Calculated properties

trigonal InGaS2 (P3m1, trigonal), on the lattice of InGaSe2 | MACE-MPA-0+D3(BJ) (machine-learned potential) | elastic stiffness constant C44: 2.75 GPa | Hill-averaged Poisson ratio: 0.213
monoclinic Cr2TaNbC4 (P2/m, monoclinic) | DFT-PBEsol (remark: without LO-TO splitting) | highest-frequency Γ mode without LO–TO splitting: 704 cm-1
Ag4Cd4Bi (I4/mmm) | r²SCAN-L (remark: doubtful: it includes the strain energy of another functional's geometry) | E_f: 0.03 eV atom⁻¹
cubic CaSiO3 perovskite, -0.75% biaxial strain in the (001) plane | r²SCANh | volume: 9.0 Å3/atom; vs measured: unstrained CaSiO3 (P-1): volume 13.26 Å³/atom (diffraction)
monoclinic Ti4Ru6Bi2SbAs (Cm, monoclinic), -3% biaxial strain in the (001) plane | DFT-r2SCAN | distance from Sb to its farthest first-shell neighbor: 3.167 Å | ε_⊥ (normal to the (001) plane): 2.893 %
rhombohedral GaBiSe2 (R-3m, rhombohedral) | DFT-r2SCAN | volume: 26.3 Å3/atom
tetragonal VNb5Sn2 (P-4m2, tetragonal), +1.6% biaxial strain in the (100) plane, other dimensions held | DFT-PBEsol (remark: doubtful: the cells may differ in a second way, such as a distortion that only some of them made, so their differences needn't come from the stated change) | N(E) within ~0.2 eV of E_F: 1.399 states/eV per atom | energy difference ΔE with respect to the unstrained lattice: 8.405 meV/atom | average in-plane stress (σ_xx + σ_yy)/2 (tensile > 0): 5.503 GPa
monoclinic BaSrGa2 (C2, monoclinic) | DFT-PBEsol | volume: 35.7 Å3/atom